DFT results

With MACE-MPA-0 (machine-learned potential), we obtain for cubic Cu7 Zn1 [Fm3̄m, no. 225] a volume per atom of 12 Å3/atom.
Calculations on monoclinic As2 Bi1 Ca4 Mg2 Sb1 [Cm, no. 8] (+1% uniaxial strain along [001]) with SevenNet-0 (machine-learned potential) yield a volume per atom of 29 Å3/atom.
With r2SCAN, we obtain for CrB-type YCo [Cmcm, no. 63] a volume per atom of 20 Å3/atom.
Calculations on tetragonal Al1 Ga1 In2 N4 [I4/mmm, no. 139] with MACE-MPA-0 (machine-learned potential) yield a volume per atom of 11 Å3/atom.
Calculations on cubic Fe1 Ge1 Ir1 Mo1 [F4̄3m, no. 216] with r2SCAN (remark: not the ground state) yield a volume per atom of 14 Å3/atom.
With HSE06+D3(BJ), we obtain for BaPbBr [R-3m] a volume per atom of 36 Å3/atom.
With PBEsol, we obtain for monoclinic As1 Ga2 P1 [Cm, no. 8] (+2% biaxial strain in the (010) plane) a volume per atom of 22 Å3/atom.
With PET-OMat-S (machine-learned potential), we obtain for trigonal Ag1 Au1 Pd2 Sn4 [P3̄m1, no. 164] (+0.5% uniaxial strain along [0001]) a volume per atom of 22 Å3/atom.
With PET-OMat-S (machine-learned potential), we obtain for delta′-NbN [P6₃/mmc, no. 194] (at 1.5 GPa) a volume per atom of 11 Å3/atom. Measurements on NbN (P63/mmc) at ambient pressure find a volume of 10.55 Å³/atom (diffraction).
Calculations on trigonal Ge1 O4 Si1 [P3̄m1, no. 164] with LDA yield a volume per atom of 10 Å3/atom.
Calculations on tetragonal In2 Mg1 N4 Sn1 [I4̄2m, no. 121] with PET-OMat-S (machine-learned potential) yield a volume per atom of 15 Å3/atom.
With r2SCAN, we obtain for tetragonal Au9 Mn1 Ta2 [P4/mmm, no. 123] (remark: doubtful) a volume per atom of 18 Å3/atom.